Calculations on BaAu4Al4 (I4/m, tetragonal) with DFT (r2SCAN) yield a calculated E_g of 0.0 eV.
With hybrid DFT (HSE06), we obtain for La2SbS5 (Pbam, orthorhombic) a calculated E_g of 0.0 eV.
With r2SCAN+rVV10, we obtain for NaMg2(SO3)2(OH)·H2O (P-1, triclinic) a calculated E_g of 5.3 eV.
With hybrid DFT (HSE06), we obtain for C9H6BrClO (P21/c) a calculated E_g of 3.7 eV.
With hybrid DFT (HSE06), we obtain for CsCdP3O9 (Pnma, orthorhombic) a calculated E_g of 6.4 eV.
As measured, In2S3 (I41/amd) has a band gap of 2.12 eV (powder, optical characterisation). With hybrid DFT (HSE06), we obtain for In2S3 (Imm2) a calculated E_g of 1.8 eV.
Calculations on K4P2O7 (P63/mmc) with hybrid DFT (HSE06) yield a calculated E_g of 5.4 eV.
With DFT (r2SCAN), we obtain for La2Au4Al3 (Cmce) a calculated E_g of 0.0 eV.
With DFT (r2SCAN), we obtain for Sr4Rh3C5 (C2/m, monoclinic) a calculated E_g of 0.0 eV.
With DFT (r2SCAN), we obtain for SrLa(BO3)2 (C2/c, monoclinic) a calculated E_g of 0.0 eV.
With hybrid DFT (HSE06), we obtain for GeSeS (Pmm2, orthorhombic) a calculated E_g of 0.9 eV.
Calculations on CsKCaH4 (I4mm, tetragonal) with hybrid DFT (HSE06) yield a calculated E_g of 4.2 eV.
With hybrid DFT (HSE06), we obtain for Li7Sr2CuN4 (Imm2, orthorhombic) a calculated E_g of 1.4 eV.
Calculations on MgPtCm2O6 (P2_1/c, monoclinic) with hybrid DFT (HSE06) yield a calculated E_g of 3.8 eV.
Calculations on CaIn2Bi2 (P6_3/mmc, hexagonal) with r2SCAN+rVV10 yield a calculated E_g of 0.0 eV.
With DFT (r2SCAN), we obtain for MgNi2Al2 (P4/mbm, tetragonal) a calculated E_g of 0.0 eV.
As measured, KZn2(BO3)Cl2 (R32) has an optical gap of 6.42 eV (UV absorption edge). Calculations on KZn2(BO3)Cl2 (R32) with hybrid DFT (HSE06) yield a calculated E_g of 5.6 eV.
Calculations on FeInF6 (R-3, rhombohedral) with GW (G₀W₀@r2SCAN) yield a calculated E_g of 6.2 eV.
Calculations on Tl2MnZr2Se6 (C2/m) with hybrid DFT (HSE06) yield a calculated E_g of 1.3 eV.
With DFT (r2SCAN), we obtain for PtCuAl (C2/m, monoclinic) a calculated E_g of 0.0 eV.
With hybrid DFT (HSE06), we obtain for CaCuMg14O16 (Pmmm, orthorhombic) a calculated E_g of 3.4 eV.
With r2SCAN+rVV10, we obtain for RbAgCu2Cl4 (I222, orthorhombic) a calculated E_g of 2.1 eV.
With r2SCAN+rVV10, we obtain for CsNaThTe3 (P2_1/m, monoclinic) a calculated E_g of 1.8 eV.
Calculations on Zn2NiO4 (Imma, orthorhombic) with hybrid DFT (HSE06) yield a calculated E_g of 0.8 eV.
Calculations on C6H6O3 (P-1, triclinic) with r2SCAN+rVV10 yield a calculated E_g of 3.0 eV.
With hybrid DFT (HSE06), we obtain for Ba2BiIr3O12 (C2/m) a calculated E_g of 0.0 eV.
With hybrid DFT (HSE06), we obtain for KBeTiTe3 (P21/m) a calculated E_g of 0.8 eV.
With hybrid DFT (HSE06), we obtain for KMgCoH6 (P312, trigonal) a calculated E_g of 4.3 eV.
Calculations on Hg7SnP4Br6 (P2_13, cubic) with r2SCAN+rVV10 yield a calculated E_g of 2.2 eV.
With hybrid DFT (HSE06), we obtain for Eu2H3Br (P-3m1, trigonal) a calculated E_g of 1.4 eV.
With hybrid DFT (HSE06), we obtain for K3Ba2NpSe6 (C2/m) a calculated E_g of 1.0 eV.
With DFT (r2SCAN), we obtain for YIrSb (P-62m, hexagonal) a calculated E_g of 0.0 eV.